First-principles data

We ran HSEsol on B1 silver(I) bromide and found that its isotropic shear modulus is 11.2 GPa, its isotropic Young's modulus is 31.2 GPa, its isotropic Poisson's ratio is 0.393, its elastic stiffness coefficient c11 is 71.8 GPa, its elastic stiffness coefficient c12 is 37.1 GPa and its elastic stiffness coefficient c13 is 37.1 GPa. When it is measured, the shear modulus is 8.8 GPa, the Young's modulus is 24.7 GPa, the Poisson's ratio is 0.397 (NaCl type, polycrystal, Voigt average from single-crystal elastic constants), the C11 is 56 GPa (NaCl structure) and the C12 is 33 GPa (single crystal, 293 K, ultrasonic). When LiEuPSe4 (Ama2) is calculated with LDA, the heat of formation is -0.91 eV atom⁻¹. We ran vdW-DF3-opt2 on GdPt (Pnma) and found that its heat of formation is -1.24 eV atom⁻¹. In the lab, it shows a formation enthalpy of -218.6 kJ/mol (powder, direct synthesis calorimetry). When cubic spinel cadmium chromite is calculated with r²SCAN+D3 (remark: the highest polar mode's), the zone-center TO phonon frequency is 605 cm^-1. We ran r²SCAN0 on EuB6 (Pm-3m) and found that its average volume per atom is 10.3 A^3/atom. Experimentally, it has a volume of 10.51 Å³/atom (diffraction). We ran r²SCAN, corrected for spin-orbit coupling on AlI3 (P21/c) and found that its heat of formation is -0.76 eV atom⁻¹. As measured, AlI3 (P21/c) has a formation enthalpy of -302.9 kJ/mol (polycrystal, 298.15 K, solution calorimetry). We ran r2SCAN on bcc rubidium and found that its unit-cell parameter a is 5.745 Å. As measured, it has a = 5.585 Å (bcc, not marked as room temperature, probably low temperature). When orthorhombic potassium triniobate (Cmcm, #63) is calculated with revTPSS (remark: without LO-TO splitting), the ω_max(Γ) is 965 cm^-1. We ran DD-RSH-CAM with spin-orbit coupling on Ruddlesden–Popper Sr3Ti2O7 (I4/mmm) (on the r2SCAN structure) and found that its theoretical Eg (direct) is 4.94 eV. We ran r²SCAN0 on orthorhombic potassium sulphate (Pnma, #62) and found that its unit-cell parameter a is 7.420 Å, its lattice parameter b is 5.723 Å and its unit-cell parameter c is 10.002 Å. When it is measured, a = 7.478, b = 5.77, c = 10.071 Å (296 K, diffraction, on the paper's own axes). We ran LAK on orthorhombic Cs2Hg3S4 (Ibam, #72) and found that its average volume per atom is 31.4 A^3/atom. Measurements on it find a volume of 29.19 Å³/atom (293 K, diffraction). We ran SCAN on bixbyite indium(III) oxide (Ia-3, #206) and found that its isotropic shear modulus is 68.6 GPa, its isotropic Young's modulus is 181 GPa, its isotropic Poisson's ratio is 0.324, its elastic stiffness coefficient c11 is 259 GPa, its elastic stiffness coefficient c12 is 128 GPa and its elastic stiffness coefficient c13 is 128 GPa. Measurements on In2O3 (phase not stated) find a Young's modulus of 160.03 GPa (film, 298 K, crystallised by plasma bombardment at -800 V bias, on glass, 30 nm indentation depth, nanoindentation). When zinc-blende indium(III) antimonide (F-43m, #216) (based on the r²SCAN-rVV10 crystal structure) is calculated with AFQMC, the energy required to separate the solid into free neutral atoms is 2.91 eV atom⁻¹. As measured, InSb (F-43m) has a cohesive energy of 2.8 eV per atom (zincblende). We ran optB88-vdW on δ-TiH2 (Fm-3m) and found that its average volume per atom is 7.2 A^3/atom. When it is measured, the volume is 7.25 Å³/atom (diffraction). We ran r²SCAN+rVV10 on orthorhombic copper cadmium germanium sulfide and found that its energy required to separate the solid into free neutral atoms is 3.76 eV atom⁻¹. When orthorhombic Ba2GdInTe5 (Cmc21, #36) is calculated with HSEsol, the heat of formation is -1.52 eV atom⁻¹. We ran HSEsol on orthorhombic BaI2 (Pnma) and found that its heat of formation is -2.04 eV atom⁻¹. In the lab, it shows a formation enthalpy of -2.08 eV/atom (298 K). We ran r²SCAN0 on chalcopyrite silver aluminium sulfide and found that its theoretical Eg (direct) is 4.25 eV. Experimentally, AgAlS2 (I-42d) has a band gap of 3.13 eV (single crystal, room-temperature gap). When ottemannite tin sesquisulfide is calculated with vdW-DF3-opt2, the average volume per atom is 23.4 A^3/atom. In the lab, it shows a volume of 23.28 Å³/atom (diffraction). When monoclinic hexavanadium tridecaoxide (C2/m, #12) is calculated with revPBE, the elastic stiffness coefficient c33 is 115 GPa, the elastic stiffness coefficient c44 is 57.0 GPa and the elastic stiffness coefficient c66 is 53.0 GPa. When orthorhombic perovskite lanthanum gallate is calculated with vdW-DF2, under hydrostatic pressure, the incompressibility is 133 GPa. In the lab, it shows a bulk modulus of 165 GPa (second-order Birch-Murnaghan fit to published V-P data). When kotoite-type magnesium orthoborate is calculated with r2SCAN, the heat of formation is -2.88 eV atom⁻¹. We ran BLYP on BaNd2Ti3O10 (P21/m) (remark: of the electrons alone, at long wavelengths) and found that its index of refraction is 2.29 and its birefringence is 0.129. When antifluorite Rb2O (Fm-3m) is calculated with LDA, the unit-cell parameter a is 6.535 Å. In the lab, it shows a = 6.755 Å (anti-fluorite, 298 K).